{"compound": "ordered Ge0.5Si0.5As", "space_group": "Pm", "method": "DFT (r2SCAN)", "net magnetization [Bohr magnetons per atom]": 0.00}
{"compound": "ScGeSbTe4", "space_group": "Pnma", "system": "temperature: 900, bands: hse06, doping: 19", "method": "r2SCAN's bands fitted to HSE06's (with spin-orbit coupling)", "HSE06+SOC band gap of the bands used (negative for band overlap) [eV]": 0.59}
{"compound": "SrPd4Cu5Zn4", "space_group": "I4/mcm", "method": "phonons alone in r2SCAN, at 300 K", "r2SCAN electron mean free path at room temperature [nm]": 16.9}
{"compound": "ZnAl2GeN4", "space_group": "I-42m", "system": "temperature: 300", "method": "Boltzmann equation in PET-MAD, on a structure that the potential relaxed and DFT didn't", "mean LTC at room temperature (phonon Boltzmann equation, machine-learned force field) [W m⁻¹ K⁻¹]": 81.23, "largest eigenvalue of the κ_l tensor at room temperature (MLIP + BTE) [W m⁻¹ K⁻¹]": 85.35, "Boltzmann-transport lattice thermal conductivity κ_l along the poorest-conducting direction at room temperature from a machine-learned force field [W m⁻¹ K⁻¹]": 72.99, "κ_L,max/κ_L,min at room temperature (MLIP, BTE)": 1.17, "mean phonon thermal conductivity κ_ph at room temperature for isotopically pure material (Boltzmann transport, machine-learned force field) [W m⁻¹ K⁻¹]": 89.46, "mean frequency-normalised phonon linewidth at room temperature from MLIP-based Boltzmann transport [%]": 0.41}
{"compound": "IrTe", "space_group": "R-3m", "method": "r2SCAN+D4", "V/N [Å3/atom]": 22.4, "measured": "IrTe (P63/mmc): volume 18.09 Å³/atom (diffraction)"}
{"compound": "vacancy-ordered double perovskite Cs2TeCl6", "method": "r2SCAN+rVV10", "E_form [eV atom⁻¹]": -1.61}
{"compound": "Rb10Cu2Cd3Sn3Sb2", "space_group": "Cmcm", "method": "Boltzmann equation in r2SCAN", "proportion of κ_L due to wave-like phonon tunnelling at room temperature (Boltzmann equation, r2SCAN) [%]": 37.91, "mean relative phonon linewidth at room temperature (BTE, r2SCAN) [%]": 5.78, "lattice thermal conductivity (κ_xx + κ_yy + κ_zz)/3 at room temperature in r2SCAN [W m⁻¹ K⁻¹]": 0.44}
{"compound": "TbInF4", "space_group": "Cm", "method": "hybrid DFT (HSE06)", "remark": "4f levels left out", "computed direct band gap [eV]": 3.22}
{"compound": "LiVO2", "space_group": "C2/m", "method": "r2SCAN+U", "D_calc [g cm⁻³]": 4.17, "E_compound − E_competing phases [meV/atom]": -26, "measured": "LiVO2 (R-3m): density 4.4 g/cm³"}
{"compound": "NiAu3O6", "space_group": "P3_121", "method": "r2SCAN+U", "computed E_gap [eV]": 0.69}
{"compound": "ZrMo6O20", "space_group": "P-1", "method": "DFT (r2SCAN)", "V/N [Å3/atom]": 14.5}
{"compound": "PaSn4", "space_group": "I4/m", "method": "DFT (r2SCAN)", "largest local moment [μ_B]": 0.78, "saturation magnetization [T]": 0.00, "abs(P(E_F)) [%]": 0.00, "energetic preference for ferromagnetism over the lowest-lying alternative ordering [meV per magnetic atom]": -9}